Simulation summary

formula	symmetry	case	lab value	functional	remark	result
Zn11Fe4PtI32	P1	-	-	r²SCAN+rVV10	-	ρ 4.81 g cm⁻³; decomposition energy (negative if stable) 49 meV atom⁻¹; cohesive energy 2.40 eV atom⁻¹
Sr3In2O5Cl2	Cmc2_1	-	-	r²SCAN+rVV10	-	bulk modulus K 85 GPa
RuPtSn2 intermetallic	P-3m1	(10-11) surface plane	-	r²SCAN	-	work function Φ 4.28 eV
yttrium zirconium nitride (Y2ZrN3)	P-3m1	-	-	r²SCAN	-	elastic shear modulus 147 GPa; E 354 GPa
InOCl	Pmmn	Zn dopant on an In site	-	the study of a defect (r²SCAN+rVV10, against HSE06's band edges, with one trapped carrier's self-interaction removed)	-	formation energy of the dopant with the Fermi level at midgap 1.51 eV
Li3Sr2Bi intermetallic	R-3m	-	-	r²SCAN+rVV10	-	bulk modulus K 21 GPa
titanium tantalum gold nitride (TiTaAuN)	P-3m1	(0001) surface plane	-	r²SCAN	on (0001), next to Au	dissociative adsorption barrier of gas-phase H2O (r2SCAN) 1.32 eV; r²SCAN barrier height ΔE‡ for dissociating adsorbed H2O 1.60 eV; H2O dissociation TS energy (r2SCAN) 1.32 eV
Nb6AgBi intermetallic	Pm-3	-	-	r²SCAN	-	computed E_gap 0.00 eV
CdZn3O4	Pmn21	-	CdZn3O4 (alloy, P63mc): band gap = 2.46 eV (film, near-band-edge luminescence)	r²SCAN+rVV10	-	computed E_gap 0.74 eV
potassium niobium molybdenum oxide (KNb3Mo2O14)	R-3m	-	-	HSE06	-	computed minimum direct band gap 4.08 eV; computed electronic band gap Eg with SOC included 3.78 eV; ρ 3.52 g cm⁻³; decomposition energy (negative if stable) 54 meV atom⁻¹
(0001)-oriented BaB2O4 surface	R3c	-	-	r²SCAN+rVV10	-	surface energy 0.46 J/m2
cesium protactinium oxide (CsPa3O8)	Cmcm	-	-	HSE06	-	computed minimum direct band gap 4.67 eV
KTi17Ta3C14O10	P-3m1	-	-	r²SCAN	-	E_f -1.74 eV atom⁻¹
SiC	P6_3	neutral Si-site vacancy, under silicon-rich conditions	-	r²SCAN	-	energy of formation 7.13 eV
Mg2In4SeS7	Cm	-	-	r²SCAN	-	bulk modulus K 73 GPa
(AsH3)(H2S)3(As4S4)4	P1	-	-	r²SCAN+rVV10	-	E_f -0.14 eV atom⁻¹
KBa2PCl2	P6_3/mmc	-	-	r²SCAN+rVV10	-	V/N 34.0 Å^3/atom
Mg8Zn8Sn8Ge8AsN31	P1	-	-	r²SCAN	-	ρ 5.56 g cm⁻³; decomposition energy (negative if stable) 47 meV atom⁻¹; cohesive energy 4.03 eV atom⁻¹
CmIn31As32	P-43m	-	-	r²SCAN+rVV10	the magnetic order is undecided	max. atomic moment 6.76 Bohr magnetons; net magnetization 0.04 T; magnetic energy difference ΔE = E_other − EFM (lowest-energy other order) 0.0 meV per magnetic atom
CdHSF	Pmn2_1	-	-	G0W0 with spin-orbit coupling	-	computed E_gap 3.29 eV
CaNi4In	F-43m	-	-	r²SCAN	-	V/N 14.2 Å^3/atom
Cs2Ta(O2)ClF4	Cmc2_1	-	-	r²SCAN+rVV10	-	computed E_gap 3.94 eV
lead lanthanum sulfide (Pb5La2S8)	C2/m	-	-	r²SCAN+rVV10	-	net magnetic moment μ 0.00 μB/atom
ScAg3Hg2 intermetallic	C2/m	(101) surface plane	-	r²SCAN	-	surface energy 0.97 J/m2
Bi4Ti9O18	P-1	neutral O vacancy	-	r²SCAN	-	vacancy-induced change in total magnetic moment 0.00 Bohr magnetons
ZrTaS4	Pmc21	-	-	r²SCAN+rVV10, harmonic	-	min ω_opt(Γ) (r2SCAN, < 0 if imaginary) 22 1/cm; highest Γ-point phonon frequency without LO-TO splitting (r2SCAN) 375 1/cm; r2SCAN frequency of the softest cell-doubling mode (imaginary shown as negative) 15 1/cm; largest-magnitude imaginary frequency in the r2SCAN phonon spectrum (shown as negative, 0 if none) 0 1/cm; phonon cutoff frequency from r2SCAN 375 1/cm; average phonon frequency (r2SCAN) 225 1/cm
MgRhSn2	Cmcm	(010) surface	-	r²SCAN	-	surface energy 0.74 J/m2
Pd3Au3Hg2Cd5	C2/m	(001) surface	-	RPBE	relaxed again to a volume 9% larger than its try's	DFT-RPBE adsorption energy E_ads of O 2.21 eV; adsorption energy of OOH calculated with the RPBE functional 4.28 eV; O adsorption energy minus OOH adsorption energy (RPBE) -2.07 eV
zirconium selenide (ZrSe2)	Fd-3m	-	-	r²SCAN+rVV10	-	E_f -1.56 eV atom⁻¹
Al4SbAs3	P-43m	neutral Al-site vacancy, under aluminum-rich conditions	-	r²SCAN+rVV10	-	energy of formation 3.83 eV
V4Mo3Tc intermetallic	I4/mmm	-	-	r²SCAN	-	net magnetic moment μ 0.00 μB/atom
tantalum sulfide (Ta5S)	P4/nmm	(001) surface plane	-	r²SCAN+rVV10	-	work function Φ 4.02 eV